Simulation summary

compound  space group  case  theory  remark  result  lab value
Ge3Si5  I-42m, tetragonal  -  DSH  -  calculated widest gap in the density of states around E_F 1.047 eV; calculated energy of the lowest unoccupied state relative to the highest occupied state 1.047 eV  -
HfO2  P4_2/nmc, tetragonal  substitutional Ir on the Hf site (IrHf), 1/8 substitution  B3LYP  -  calculated widest gap in the density of states around E_F 2.495 eV; calculated energy of the lowest unoccupied state relative to the highest occupied state 2.495 eV; total spin moment m_s of the cell 1 μB; maximum spin magnetic moment on a single atom 0.586 μB  undoped HfO2 (monoclinic, P21/c): band gap 6.0 eV (approximate)
GeSi11  R3, rhombohedral  substitutional In on the Ge site (InGe), 1/4 substitution  HSE06  -  calculated widest gap in the density of states around E_F 0.814 eV; calculated energy of the lowest unoccupied state relative to the highest occupied state 0.000 eV  -
Na2H4NiSe2O10  P-1, triclinic  -  r²SCAN+rVV10  -  calculated widest gap in the density of states around E_F 3.020 eV; calculated energy of the lowest unoccupied state relative to the highest occupied state 3.020 eV  -
CdZn2Te3  Cmc2_1, orthorhombic  -  AM05+U  -  calculated widest gap in the density of states around E_F 1.203 eV; calculated energy of the lowest unoccupied state relative to the highest occupied state 1.203 eV  -
Hf3S3Se2Te  -  neutral S on the Se site (SSe) in a sheet, cell size N_atoms = 36  HSE06  -  calculated widest gap in the density of states around E_F 1.344 eV; calculated energy of the lowest unoccupied state relative to the highest occupied state 1.344 eV  -
ZnTe  P6_422, hexagonal  substitutional Ca on the Zn site (CaZn), 1/12 substitution  TASK  -  calculated widest gap in the density of states around E_F 1.575 eV; calculated energy of the lowest unoccupied state relative to the highest occupied state 1.575 eV  undoped ZnTe (sphalerite, F-43m): band gap 2.25 eV (at Γ)
PtCs2SSe  Imm2, orthorhombic  neutral S on the Se site (SSe), cell size N_atoms = 35  DSH  -  calculated widest gap in the density of states around E_F 3.061 eV; calculated energy of the lowest unoccupied state relative to the highest occupied state 3.061 eV  -
Zn4SSe2Te  Amm2, orthorhombic  neutral Te on the Zn site (TeZn) (next to 2 S and 2 Se), cell size N_atoms = 32  r²SCAN  doubtful  calculated widest gap in the density of states around E_F 0.532 eV  -
chalcopyrite AgGaS2  I-42d  Bi substituting for Ag, 12.5% Bi  HSE06  -  calculated widest gap in the density of states around E_F 1.326 eV; calculated energy of the lowest unoccupied state relative to the highest occupied state 0.522 eV  undoped AgGaS2 (I-42d): band gap 2.73 eV
hafnon (HfSiO4)  -  substitutional Re on the Si site (ReSi), Re doping level: 25%  GGA-PBEsol  doubtful  calculated widest gap in the density of states around E_F 1.665 eV  undoped HfSiO4 (amorphous): band gap 6.0 eV
Pb6SSe3Te2  C2/m, monoclinic  -  GGA-PBEsol  -  calculated widest gap in the density of states around E_F 0.283 eV; calculated energy of the lowest unoccupied state relative to the highest occupied state 0.283 eV  -
Na2H4AlO4Cl  P4/nmm  neutral Na vacancy, 48-atom cell  DD-RSH-CAM  -  calculated widest gap in the density of states around E_F 7.048 eV; calculated energy of the lowest unoccupied state relative to the highest occupied state 1.302 eV; total spin moment m_s of the cell 1 μB; maximum spin magnetic moment on a single atom 0.127 μB  -
K3CrO8  I-42m  Rb substituting for K (12-fold site), 1 in 6  B3PW91  -  calculated widest gap in the density of states around E_F 4.177 eV; calculated energy of the lowest unoccupied state relative to the highest occupied state 4.177 eV; total spin moment m_s of the cell 2 μB; maximum spin magnetic moment on a single atom 1.311 μB  -
InGa2AlP4  I-4  neutral Ga-on-In antisite, 40-atom cell  r²SCAN+D3(BJ)  -  calculated widest gap in the density of states around E_F 1.939 eV; calculated energy of the lowest unoccupied state relative to the highest occupied state 1.939 eV  -
GaAgTe2  I-42d, tetragonal  substitutional Cr on the Ag site (CrAg), 1/8 substitution  HSE06  -  calculated widest gap in the density of states around E_F 0.810 eV; calculated energy of the lowest unoccupied state relative to the highest occupied state 0.810 eV; total spin moment m_s of the cell 5 μB; maximum spin magnetic moment on a single atom 4.147 μB  undoped GaAgTe2 (I-42d): band gap 1.32 eV